First-principles data

Crystal, Space group, Case, expt., Method, Remark, Result
Mg2SiO4, "Cmc2_1, orthorhombic", "H_O defect (site 1 of 4), on 1 of 24 sublattice sites", undoped Mg2SiO4 (Pnma): optical gap = 8.4 eV (optical absorption and reflectivity), HSE, -, computed maximum gap around the Fermi energy 4.576 eV; computed E_gap (HOMO-LUMO) 1.659 eV; total spin moment m_s of the cell 1 μB; largest on-site spin moment 0.084 μB
K4CdBr6, "R-3c, rhombohedral", -, -, HSE, -, computed maximum gap around the Fermi energy 4.484 eV; computed E_gap (HOMO-LUMO) 4.484 eV
double perovskite MgLa2GeO6, -, -, -, r²SCAN+D3(BJ), -, computed maximum gap around the Fermi energy 4.888 eV; computed E_gap (HOMO-LUMO) 4.888 eV
In2GaAlN4, "P-42m, tetragonal", "neutral V_Ga defect, 32-atom simulation cell", -, B3PW91, doubtful, computed maximum gap around the Fermi energy 1.033 eV; computed E_gap (HOMO-LUMO) 1.033 eV
monoclinic AlNbO4, C2/m, "Hf substituting for Al, 12.5% Hf", -, optB86b-vdW, -, computed maximum gap around the Fermi energy 3.441 eV; computed E_gap (HOMO-LUMO) 0.000 eV
Ga2Al5N7, "Imm2, orthorhombic", -, -, HSE, -, computed maximum gap around the Fermi energy 4.355 eV; computed E_gap (HOMO-LUMO) 4.355 eV
ZnS, "P3m1, trigonal", "Ge_Zn defect (site 2 of 8), dopant: Ge, 12.5%", "ZnS (sphalerite, F-43m): band gap = 3.8 eV (p-type)", HSE, "doubtful: the cells may differ in a second way, such as a distortion that only some of them made, so their differences needn't come from the stated change", computed maximum gap around the Fermi energy 2.224 eV; computed E_gap (HOMO-LUMO) 2.224 eV
Lu2Si2O7, "P4_12_12, tetragonal", "neutral V_O defect (site 4 of 4), 44-atom simulation cell", "undoped Lu2Si2O7 (C2/m): optical gap = 7.15 eV (10 K, exciton peak in synchrotron VUV luminescence excitation)", DD-RSH-CAM, -, computed maximum gap around the Fermi energy 5.765 eV; computed E_gap (HOMO-LUMO) 5.765 eV
ScVP2O8, "C2/m, monoclinic", "neutral interstitial vanadium, 36-atom simulation cell", -, r²SCAN+D3(BJ), -, computed maximum gap around the Fermi energy 1.177 eV; computed E_gap (HOMO-LUMO) 0.000 eV
InGa7AsP7, "Pm, monoclinic", distant pair, -, evGW@r²SCAN, -, computed maximum gap around the Fermi energy 1.981 eV; computed E_gap (HOMO-LUMO) 1.981 eV
B1 ZnO, -, "Sn_Zn defect, on 1 of 27 sublattice sites", undoped ZnO (P63mc): band gap = 3.44 eV (0 K), r²SCAN, -, computed maximum gap around the Fermi energy 1.026 eV; computed E_gap (HOMO-LUMO) 0.654 eV
CsRbTl2I4, "P2/m, monoclinic", "K_Cs defect, on 1 of 4 sublattice sites", -, HSEsol, -, computed maximum gap around the Fermi energy 3.593 eV; computed E_gap (HOMO-LUMO) 3.593 eV
Y2CBr2, "R-3m, rhombohedral", -, -, rVV10, -, computed maximum gap around the Fermi energy 0.856 eV; computed E_gap (HOMO-LUMO) 0.856 eV
Li3NbO4, I-43m, -, -, RS-DDH, -, computed maximum gap around the Fermi energy 6.582 eV; computed E_gap (HOMO-LUMO) 6.582 eV
ZrV2O7, "Pa-3, cubic", -, "optical gap = 2.05 eV (ceramic, 298 K, UV-vis absorption)", PBE0, -, computed maximum gap around the Fermi energy 4.898 eV; computed E_gap (HOMO-LUMO) 4.898 eV
HgAl2Po4, "I-4, tetragonal", "neutral V_Hg defect, 35-atom simulation cell", -, r²SCAN, -, computed maximum gap around the Fermi energy 0.714 eV; computed E_gap (HOMO-LUMO) 0.000 eV
HfGe3Si2N8, "C2/m, monoclinic", -, -, DFT-LDA, -, computed maximum gap around the Fermi energy 0.938 eV; computed E_gap (HOMO-LUMO) 0.938 eV
HgZn3Te4, "Pm, monoclinic", -, -, revPBE0, -, computed maximum gap around the Fermi energy 2.109 eV; computed E_gap (HOMO-LUMO) 2.109 eV
KYRuH6, "F-43m, cubic", -, -, HSE, -, computed maximum gap around the Fermi energy 3.674 eV; computed E_gap (HOMO-LUMO) 3.674 eV
LiBaInCl6, "P312, trigonal", "Se_Cl defect, dopant: Se, 5.56%", -, TPSSh, -, computed maximum gap around the Fermi energy 1.770 eV; computed E_gap (HOMO-LUMO) 1.725 eV; total spin moment m_s of the cell 1 μB; largest on-site spin moment 0.538 μB
tetragonal SrHfO3, I4/mcm, "Ta substituting for Hf, 12.5% Ta", "undoped SrHfO3 (cubic perovskite, Pm-3m): band gap = 6.1 eV", HSE, -, computed maximum gap around the Fermi energy 4.981 eV; computed E_gap (HOMO-LUMO) 0.000 eV
K3PdH5, P4/mbm, "Sr substituting for K (10-fold site), 1 in 12", -, HSE, -, computed maximum gap around the Fermi energy 3.444 eV; total spin moment m_s of the cell 1 μB; largest on-site spin moment 0.054 μB
CsPb2Cl5, "Immm, orthorhombic", "neutral V_Cs defect, 32-atom simulation cell", "CsPb2Cl5 (I4/mcm): optical gap = 4.27 eV (from a direct Tauc plot, at an unstated temperature, by optical absorption, on a thin single-crystal plate)", PBEsol+D3, -, computed maximum gap around the Fermi energy 3.279 eV; computed E_gap (HOMO-LUMO) 0.000 eV
YSc4N5, C2/m, -, -, PBE0, -, computed maximum gap around the Fermi energy 1.672 eV; computed E_gap (HOMO-LUMO) 1.672 eV